Computed values

When WC-type ZrTe (+1.5% uniaxial strain along [1-100]) is calculated with r2SCAN, the mean strain normal to the load axis is -0.420 %.
We ran r2SCAN on hcp Ta [P6_3/mmc] and found that its density of states N(E) averaged over approximately EF ± 0.2 eV is 1.228 states/eV per atom and its average electron speed at the Fermi level is 5.062 10⁵ m/s.
We ran PBEsol on Li2FeGeSe4 [Pmn2_1] and found that its enthalpy of formation is -0.6 eV per atom.
When VMoP2 [P-3m1] is calculated with PET-MAD-S 1.6 (machine-learned potential), the cell volume per atom is 14 Å^3/atom.
We ran AM05 on Rb2ReF6 [P-3m1] (remark: doubtful: it includes the strain energy of another functional's geometry) and found that its enthalpy of formation is -2.6 eV per atom.
We ran HSE06 on PdNiPtSi2 [Pmc2_1] (+1.2% biaxial strain in the (100) plane) and found that its cell volume per atom is 13 Å^3/atom.
When MnCo4Ga3 [Pmmm] (+2.4% biaxial strain in the (100) plane) is calculated with PBEsol, the maximum distance from Mn to its first-shell neighbors is 2.862 Å and the lattice strain Δd/d0 of the (100) planes is -2.943 %.
When HgCd3Se2Te2 [R3m] is calculated with PBEsol+D3 (remark: doubtful: it includes the strain energy of another functional's geometry), the enthalpy of formation is -0.3 eV per atom.
When CaCu2Te2 [P-3m1] is calculated with SevenNet-0 (machine-learned potential), the lowest zone-center optical phonon frequency (negative if imaginary) is 22.94 1/cm.
We ran HSE06 on PbZn3Se3Te [Imm2] (on the lattice of CdZn3Se3Te) and found that its calculated band gap is 0.7 eV.
We ran HSE06 on CuAgB2Se4 [I-4] (+0.5% biaxial strain in the (001) plane) and found that its unit-cell parameter a is 5.569 Å, its c-axis lattice parameter is 9.352 Å, its density is 5.827 g/cm3, its average nearest-neighbor distance ⟨dNN⟩ is 2.193 Å, its shortest Cu–neighbor distance in the first coordination shell is 2.487 Å and its maximum distance from Cu to its first-shell neighbors is 2.487 Å.
We ran r2SCAN on ThSi2-type YSi2 [I41/amd] (+2.4% biaxial strain in the (001) plane) and found that its cell volume per atom is 19 Å^3/atom. In the lab, unstrained YSi2 (P6/mmm) shows a volume of 17.71 Å³/atom (diffraction).